Simulation summary

DFT-LDA run on wurtzite Si0.5Ge0.5, (0001) in-plane biaxial strain of +2.4% finished: average volume per atom = 21.4 Å³ per atom
MACE-MPA-0+D3(BJ) (machine-learned potential) run on Ba2ZrSnO6 in #123 finished: lowest ω_opt(Γ) (< 0 if imaginary) = 75.36 cm^-1
DFT (PBEsol) run on cubic Ca2Sn finished: average volume per atom = 34.8 Å³ per atom
hybrid DFT (HSE06) run on PbPdHfO4 in #107 finished: theoretical direct band gap = 1.602 eV
DFT-LDA run on ordered W0.5Mo0.5Se0.5Te1.5 in #6 (remark: doubtful: it includes the strain energy of another functional's geometry) finished: ΔHf = -0.26 eV atom⁻¹
DFT (r2SCAN) run on ordered Y3Ta0.5Nb0.5O7 in #12, (010) in-plane biaxial strain of +0.75% finished: mh* (harmonic average over directions) = 1.750 m_e
DFT (PBEsol) run on GeSi2 in #156 finished: a-axis lattice constant = 3.892 Å, c = 9.527 Å, density ρ = 3.422 g/cc, avg. NN distance rNN = 2.373 Å, min. Ge–1NN distance = 2.388 Å, longest Ge bond length in the first coordination shell = 2.403 Å
DFT-LDA run on ordered PbS0.25Se0.5Te0.25 in #160, +1% (0001) biaxial strain, out-of-plane dimension fixed (remark: doubtful) finished: electron effective mass m* = 0.12 m_e
DFT (PBE) run on Li2BiNbO6 in #38, uniaxial strain ∥ [010]: +1.5% finished: longest Nb bond length in the first coordination shell = 2.004 Å, average Poisson strain = -0.411 %
optB88-vdW run on ordered WS0.5Se1.5 in #11 finished: relative energy vs. Pmn21 ordering = 0.329 meV/atom
PBEsol+D3 run on ordered SnS1.5Se0.5 in #156, (0001) in-plane biaxial strain of -2.4% finished: mh* (harmonic average over directions) = 0.463 m_e
PET-OMat-S (machine-learned potential) run on Sc2InGa3N6 in #6, (010) in-plane biaxial strain of -0.75% finished: strain energy Es = 1.573 meV/atom, average in-plane stress (tensile positive) = -3.084 GPa
hybrid DFT (HSE06) run on K2TaVO6 in Amm2, -2.25% biaxial strain in the (001) plane finished: theoretical direct band gap = 3.970 eV
hybrid DFT (HSE06) run on Cd2TiSiO6 in #225 finished: theoretical direct band gap = 2.215 eV
PET-OMat-S (machine-learned potential) run on MnFe4Pd2Ni3 in P4mm finished: average volume per atom = 12.3 Å³ per atom
GFN1-xTB (tight binding) run on GaN in P-6m2 finished: relative energy vs. the P63mc polymorph = 378.5 meV/atom
DFT (r2SCAN) run on Pb3C2Ge in #156 finished: density of states N(E) averaged over approximately EF ± 0.4 eV = 0.206 states/eV per atom
MACE-MPA-0 (machine-learned potential) run on YbSi in #63, uniaxial strain ∥ [100]: +0.8% finished: lowest ω_opt(Γ) (< 0 if imaginary) = 66.76 cm^-1
revTPSS run on Cd6HgTe7 in #160 (remark: doubtful: it includes the strain energy of another functional's geometry) finished: ΔHf = -0.32 eV atom⁻¹
PBE+D3(BJ) run on monoclinic InSe in #12, (001) in-plane biaxial strain of +1.2% finished: electron effective mass m* = 0.18 m_e [experiment: unstrained InSe (phase not stated): electron mass 0.143 m_e]
DFT (PBE) run on K2Na3Ag3Se4 in Cm, +1% biaxial strain in the (001) plane finished: average volume per atom = 29.3 Å³ per atom
DFT (PBEsol) run on Ga5YN6 in #156 (remark: doubtful: it includes the strain energy of another functional's geometry) finished: ΔHf = -0.82 eV atom⁻¹
DFT (PBE) run on La2NiVO6 in P4/mmm finished: density of states N(E) averaged over approximately EF ± 0.2 eV = 0.349 states/eV per atom, spin polarisation in the vicinity of the Fermi level = 52.68 %, maximum local spin moment = 1.134 μ_B
PET-OMat-S (machine-learned potential) run on Ba2Zr2Ge3O12 in #148 finished: average volume per atom = 12.8 Å³ per atom
DFT (PBEsol) run on InS, sheet, on the lattice of InSe finished: lowest ω_opt(Γ) (< 0 if imaginary) = 42.12 cm^-1
PBE+D3(BJ) run on In2Ga2AlSb5 in Imm2, +1.5% biaxial strain in the (001) plane finished: average volume per atom = 32.1 Å³ per atom
DFT-LDA run on AlB4N5 in #42 (remark: doubtful: it includes the strain energy of another functional's geometry) finished: ΔHf = -1.14 eV atom⁻¹
DFT (PBEsol) run on MoSi4C5 in #156 finished: a-axis lattice constant = 3.087 Å, c = 13.09 Å, density ρ = 4.124 g/cc, avg. NN distance rNN = 1.898 Å, min. Mo–1NN distance = 2.007 Å, longest Mo bond length in the first coordination shell = 2.100 Å
DFT-LDA run on ScAl5N6 in #156 (remark: doubtful: it includes the strain energy of another functional's geometry) finished: ΔHf = -1.71 eV atom⁻¹
LAK run on Mg10InPb in #189 (remark: doubtful: it includes the strain energy of another functional's geometry) finished: ΔHf = 0.00 eV atom⁻¹
Stillinger-Weber (force field) run on ordered HgSe0.5Te0.5 in #115, uniaxial strain ∥ [001]: -3% (remark: without LO-TO splitting) finished: highest optical phonon frequency at Γ = 205 cm^-1
DFT (PBEsol) run on rocksalt ZrN in #225 finished: Poisson's ratio (Hill) = 0.250, polycrystalline longitudinal sound velocity = 8.104 km s⁻¹, transverse sound velocity vt of the polycrystalline aggregate = 4.679 km s⁻¹, θD^el = 679.1 K [experiment: Poisson's ratio 0.26, Debye temperature 515 K (B1, calorimetric, computed per mole of metal atoms only, low-temperature specific heat)]